Task: estimate the LDA result for rhombohedral GaAlO3 in R-3, No. 148 (remark: doubtful: it includes the strain energy of another functional's geometry).
Answer: E − E(R32 ordering) -8.917 meV/atom

Q: What does PBEsol give for rhombohedral In2CoNiBi2 in R3m, No. 160?
A: The near-Fermi-level density of states (DOS, window half-width ≈ 0.2 eV) is 0.703 states/eV per atom.

Q: What does r²SCAN give for a sheet of Hf2TeSeS2 (+1.5% biaxial strain in its plane)?
A: The calculated band-gap energy is 1.09 eV.

Q: What does CHGNet 0.3.0 (machine-learned potential) give for monoclinic HfMoV2O8 in P2, No. 3 (remark: without LO-TO splitting)?
A: The highest-frequency Γ mode without LO–TO splitting is 675 cm^-1.

Q: What does PBE give for orthorhombic Sr3CaSe4 in Cmmm, No. 65 (-1.6% biaxial strain in the (001) plane)?
A: The strain energy is 4.751 meV/atom and the half-trace of the in-plane stress tensor (compression negative) is -1.476 GPa.

Q: What does PBE+D3(BJ) give for hexagonal Cs2Zn3N2Te in P6/mmm, No. 191?
A: The calculated band-gap energy is 0.53 eV.

Q: What does PBEsol give for rhombohedral Li2CdSnGa2 in R3m, No. 160?
A: The mass density is 5.176 g/cm³, the mean nearest-neighbor separation is 2.708 Å, the length of lattice vector a is 4.393 Å, the length of lattice vector c is 22.14 Å and the average of the 8 shortest interatomic distances from the Ga site is 2.717 Å.

Q: What does HSE06 give for rhombohedral Mg2TiSiO6 in R3, No. 146 (+1.6% biaxial strain in the (10-10) plane)?
A: The calculated band-gap energy is 5.12 eV.

Task: estimate the PET-MAD-S 1.6 (machine-learned potential) result for TaMo5 in P2/m.
Answer: bulk modulus 174 GPa

Q: What does PBEsol give for PbF2 in Fm-3m (-3% biaxial strain in the (111) plane)?
A: The calculated lowest direct band-gap energy E_dir is 4.440 eV.
As measured, unstrained PbF2 (Fm-3m) has a band gap of 5.84 eV (298 K, reflectance).

Q: What does PBEsol give for cubic Pb2HfRuO6 in Fm-3m, No. 225?
A: The length of lattice vector a is 8.035 Å, the mass density is 10.11 g/cm³ and the mean nearest-neighbor separation is 2.144 Å.

Task: estimate the LDA result for YAlN2 in P-4m2.
Answer: conduction-band effective mass 0.36 m_0